Simulation summary

## Be4Zn3B12 in Pm-3n
r²SCAN results
formation energy from the elements: 0.3 eV per atom

## LaCuSe2 in P3m1
r²SCAN results
K_0: 59 GPa

## Sb2TeS2 in R3m, temperature: 900, bands: hse06, carriers: holes, doping: 19
r2SCAN's bands fitted to HSE06's (with spin-orbit coupling) results
HSE06+SOC band gap of the bands used: 0.70 eV

## La3RuN4S in Pnma, (011) surface plane
r²SCAN results
γ_surf: 0.8 J m-2

## TlPb2BiAsF5 in P3m1
rev-vdW-DF2 results
D_calc: 7.54 g/cm³
energy above the lowest-energy combination of other phases: 50 meV atom⁻¹

## HgZnSi2As4 in I-42m
r²SCAN results
V/N: 23 Å^3/atom

## TlSe-type In0.5Ga0.5Se, spin polarisation off
r²SCAN results
D_calc: 5.51 g/cm³
atomisation energy per atom: 3.21 eV per atom
D(E_F): 0.072 per eV per atom

## Sc3TaS7 in R-3, temperature: 300
Boltzmann equation in the hybrid HSE06 results
mean phonon thermal conductivity at 300 K from Boltzmann transport with the HSE06 hybrid functional: 2.08 W/(m K)
smallest eigenvalue of the HSE06 κ_l tensor at 300 K: 1.73 W/(m K)
HSE06 anisotropy ratio (max/min) of the lattice thermal conductivity at 300 K: 1.3
mean relative phonon linewidth at 300 K (HSE06): 2.6 %
off-diagonal share of the lattice thermal conductivity at 300 K in an HSE06 BTE calculation: 12.84 %

## Al2TeSe4 in I4/m
r2SCAN+rVV10 results
K_0: 27 GPa

## BeAl2SnP4 in I-4
r²SCAN results
magnetic moment: 0.0 μ_B/atom

## CaWB4 in Pbam
Meep, on r2SCAN results
contrast for dense lines and spaces on the mask: 97.8 %
two-pitch best-focus delta of the mask: 5.4 nm

## ZnAs in P21/c
HSE results
V/N: 21 Å^3/atom
observed: ZnAs (Pbca): volume 19.46 Å³/atom (100 K, diffraction)

## Ga3AlO6 in R-3
r²SCAN results
modulus of rigidity: 91 GPa
modulus of elasticity: 239 GPa

## BN in P-6m2
r²SCAN results
maximum electromechanical coupling coefficient k_t²: 0.3 %
maximum longitudinal piezoelectric strain coefficient: 0.5 pC/N
maximum longitudinal piezoelectric constant e_33: 0.35 C m⁻²
largest thin-film transverse piezoelectric coefficient e31,f: 0.43 C m⁻²
maximum longitudinal piezoelectric voltage coefficient: 9.4 mV m/N
maximum energy harvesting figure of merit e31,f²/ε: 3.4 GPa

## thortveitite (Sc2Si2O7), temperature: 300
Boltzmann equation in r2SCAN results
average lattice thermal conductivity at 300 K from the Boltzmann transport equation with r2SCAN: 10.07 W/(m K)
lowest principal lattice thermal conductivity at 300 K from the phonon Boltzmann equation with r2SCAN force constants: 9.35 W/(m K)
κ_ph anisotropy ratio (max/min, 300 K, r2SCAN-BTE): 1.17
average phonon linewidth-to-frequency ratio at 300 K from the Boltzmann transport equation with r2SCAN: 1.78 %
ratio of coherence conductivity κ_c to total lattice thermal conductivity κ_L at 300 K (BTE with the r2SCAN functional): 4.12 %
observed: thermal conductivity 9.3 W/(m K) (polycrystal, 295 K, steady-state thermoreflectance)

## NO2F in Cmc21, (112) surface plane
r2SCAN+rVV10 results
remark: may be polar
γ_surf: 0.2 J m-2